Calculated properties

| Compound | Space group | System | Functional | Remark | Result | observed |
|---|---|---|---|---|---|---|
| strontium magnesium oxide Sr3MgO4 | Pm-3m | - | MACE-MPA-0 (machine-learned potential) | - | mean atomic volume 16.1 A^3/atom | - |
| potassium cadmium tin iodide K2CdSnI6 | R3 | (0001)-plane biaxial strain: +1% | PBEsol | - | harmonic average of the effective mass of holes over crystal directions 0.667 mₑ; strain energy 0.573 meV/atom; mean biaxial stress (tension positive) 0.241 GPa | - |
| Pd2In3 | P-3m1 | - | r²SCAN | - | cell length a 4.560 Å; unit-cell parameter c 5.569 Å; ρ_calc 9.227 g/cm³; mean distance to the closest neighbouring atom 2.759 Å; shortest Pd–neighbor distance in the first coordination shell 2.758 Å; maximum distance from Pd to its first-shell neighbors 3.116 Å | a = 4.537, c = 5.508 Å |
| Ba5P2OSe | P4/mmm | - | PBEsol | - | elastic constant C13 21.34 GPa; elastic constant C33 80.12 GPa; elastic constant C44 18.53 GPa; Hill-averaged Poisson ratio 0.267; polycrystalline longitudinal sound velocity 3.896 km/s; shear sound speed (polycrystalline) 2.196 km/s | - |
| Ba2MnB2O6 | C2/m | FM | DD-RSH-CAM | - | net spin moment 0.45 μB per atom | - |
| HgB2C8N8 | P-3m1 | - | rev-vdW-DF2 | doubtful | harmonic average of the effective mass of holes over crystal directions 3.728 mₑ | - |
| Co2Pt5Ni5 | C2/m | - | HSE06 | - | density of electronic states g(E) within roughly 0.4 eV on either side of the Fermi level 0.368 states/eV per atom; spin polarization near EF -38.08 %; maximum local spin moment 2.315 μB | - |
| bismuth vanadium fluoride BiVF6 | Fm-3m | - | r²SCAN | - | net spin moment 0.25 μB per atom | - |